DFT results

Compound & Symmetry & System & Theory & Remark & Result & measured \\
\hline
Ba2Br5 & Ibam & - & r²SCAN & - & average volume per atom 33 Å^3/atom & - \\
TiPtZn & P-3m1 & - & MACE-MPA-0 (machine-learned potential) & - & Hill-averaged shear modulus G$_H$ 40.93 GPa; isotropic Young's modulus in the Voigt–Reuss–Hill (VRH) scheme 113.5 GPa; second-order elastic constant C$_{11}$ 269.1 GPa; second-order elastic constant C$_{12}$ 158.7 GPa; second-order elastic constant C$_{13}$ 100.3 GPa; second-order elastic constant C$_{33}$ 246.4 GPa & - \\
rhombohedral CNH$_6$F & R3m & (0001) in-plane biaxial strain of +0.5% & LDA & - & average volume per atom 8 Å^3/atom & - \\
tetragonal MnAg$_3$S$_4$ & I$\bar{4}$2m & - & r²SCAN & - & second-order elastic constant C$_{13}$ 57.67 GPa; second-order elastic constant C$_{33}$ 62.53 GPa; second-order elastic constant C$_{44}$ 10.63 GPa; largest single-site spin moment (m$_{max}$) 2.613 μ_B; Poisson's ratio (Hill) 0.431; speed of sound (longitudinal, polycrystalline) 3.899 km s⁻¹ & - \\
rhombohedral CaHgO$_2$ & R$\bar{3}$m & +4.5% [11$\bar{2}$0] uniaxial strain & HSE & - & average volume per atom 18 Å^3/atom & - \\
rhombohedral BaCuGa$_2$ & R$\bar{3}$m & - & GGA-PBEsol & - & second-order elastic constant C$_{13}$ 25.26 GPa; second-order elastic constant C$_{33}$ 84.35 GPa; second-order elastic constant C$_{44}$ 23.10 GPa; direction-averaged ω$_p$ 5.078 eV; ω$_p$ (basal plane) 5.633 eV; ω$_p$ ∥ c 3.731 eV & - \\
tetragonal BaTeSe$_2$ & P4mm & (001) in-plane biaxial strain of +1% & HSE03 & doubtful: the k-mesh, or the interpolation on it, may be too coarse & near-Fermi-level density of states (DOS, window half-width ≈ 0.2 eV) 0.193 states/eV per atom & - \\
geikielite (MgTiO$_3$) & - & - & HSE & - & formation energy from the elements -3.1 eV per atom & formation enthalpy = -1572.6 kJ/mol (trigonal, 298 K) \\
cubic SiC$_2$N$_4$ & Pn$\bar{3}$m & - & PET-OMAD-S (machine-learned potential) & - & average volume per atom 21 Å^3/atom & - \\
tetragonal PdCuZn & I4mm & - & r²SCAN & without LO-TO splitting & maximum zone-center phonon frequency (no LO-TO splitting) 205 cm^-1 & - \\
Ba2BiTaO6 & C2/m & - & r²SCAN & - & formation energy from the elements -2.8 eV per atom & - \\
tetragonal Co$_4$Zn & I4/m & under an applied pressure of 8 GPa & r²SCAN & - & near-Fermi-level density of states (DOS, window half-width ≈ 0.2 eV) 0.678 states/eV per atom; electron spin polarization in an energy window around E$_F$ -59.58 %; largest single-site spin moment (m$_{max}$) 1.810 μ_B & - \\
CuBS2 & I-42d & -1% uniaxial strain along [110] & LDA & - & E(ε) − E(0) 0.952 meV/atom; uniaxial stress σ (positive in tension) -2.127 GPa & - \\
Ti2SSe3 & Pm & +3% uniaxial strain along [100] & LDA & - & near-Fermi-level density of states (DOS, window half-width ≈ 0.2 eV) 0.267 states/eV per atom & - \\
orthorhombic Zr$_4$CN$_3$ & Amm2 & - & vdW-DF3-opt1 & - & formation energy from the elements -1.3 eV per atom & - \\
β-SnTe & - & (111) in-plane biaxial strain of +2% & GGA-PBEsol & - & average volume per atom 31 Å^3/atom & unstrained SnTe (Fm-3m): volume = 31.11 Å³/atom (diffraction) \\
tetragonal NaTbO$_2$ & I4$_1$/amd & (001) in-plane biaxial strain of +1% & PBEsol+SOC & - & largest single-site spin moment (m$_{max}$) 5.738 μ_B; maximum absolute local orbital moment 1.320 μ_B & - \\
monoclinic Hf$_2$H$_4$Se$_3$S & Cm & - & HSE06+D3(BJ) & doubtful & hole conductivity effective mass (directional harmonic mean) 0.300 m_e & - \\
rhombohedral PbCdSe$_2$ & R$\bar{3}$m & -1% [0001] uniaxial strain & HSE & - & calculated direct band gap 1.279 eV & - \\
orthorhombic InNbO$_4$ & P2$_1$2$_1$2 & - & DD-r2SCANH & - & calculated direct band gap 4.344 eV & - \\
trigonal Ba$_3$OS$_2$ & P$\bar{3}$m1 & - & GGA-PBEsol & - & K$_0$ 52 GPa & - \\
tetragonal Li$_2$RaSiS$_4$ & I$\bar{4}$2m & - & HSE & - & calculated direct band gap 3.850 eV & - \\
orthorhombic Ba$_2$Mg$_2$SeS$_3$ & Pmm2 & +2% uniaxial deformation along [001], cell otherwise fixed & GGA-PBEsol & - & min. optical phonon freq. at Γ (imag. as negative) 46.57 cm^-1; average electronic part of the relative permittivity 5.342; mean long-wavelength refractive index 2.311 & - \\
cubic La$_7$Zn & Fm$\bar{3}$m & - & LAK & doubtful & near-Fermi-level density of states (DOS, window half-width ≈ 0.2 eV) 1.031 states/eV per atom & - \\
tetragonal scheelite LuNbO$_4$ & - & - & LDA & - & calculated direct band gap 3.754 eV & - \\
triclinic Sn$_5$PbSi$_4$Ge$_2$ & P1 & - & MACE-MPA-0 (machine-learned potential) & - & formation energy from the elements 0.2 eV per atom & - \\
tetragonal Ba$_3$In$_2$O$_5$Se & P4/mmm & - & SevenNet-0 (machine-learned potential) & - & second-order elastic constant C$_{44}$ 18.43 GPa; Poisson's ratio (Hill) 0.336; speed of sound (longitudinal, polycrystalline) 4.023 km s⁻¹; polycrystalline transverse sound velocity 2.001 km s⁻¹; elastic Debye temperature θ$_D$ 246.9 K & - \\
Hg4SSeTe2 & P3m1, no. 156 & - & GGA-PBEsol & - & min. optical phonon freq. at Γ (imag. as negative) 16.27 cm^-1; Tr(κ$_L$)/3 at 300 K 0.537 W/mK; in-plane (⊥ c) lattice thermal conductivity at 300 K 0.544 W/mK; κ$_L$ along the c axis at 300 K 0.525 W/mK; average lattice thermal conductivity of the isotopically pure crystal at 300 K 0.538 W/mK & - \\
triclinic InHS & P$\bar{1}$ & - & MACE-MPA-0+D3(BJ) (machine-learned potential) & doubtful: it relaxed to a cell whose proportions differ from the given one's by over 8% & average volume per atom 24 Å^3/atom & - \\
hexagonal Ru$_5$Al$_3$ & P$\bar{6}$m2 & - & GGA-PBEsol & - & near-Fermi-level density of states (DOS, window half-width ≈ 0.2 eV) 0.704 states/eV per atom & - \\
VPdGeSi & Pmn21 & - & PET-OMat-S (machine-learned potential) & - & min. optical phonon freq. at Γ (imag. as negative) 96.12 cm^-1 & - \\
FeB-type MnB & - & (100) in-plane biaxial strain of +2% & HSE & doubtful: it relaxed to a cell whose proportions differ from the given one's by over 8% & magnetization M 1.6 μ_B/atom & unstrained MnB (Pnma): saturation moment per atom = 0.96 μB (extrapolated to 0 K) \\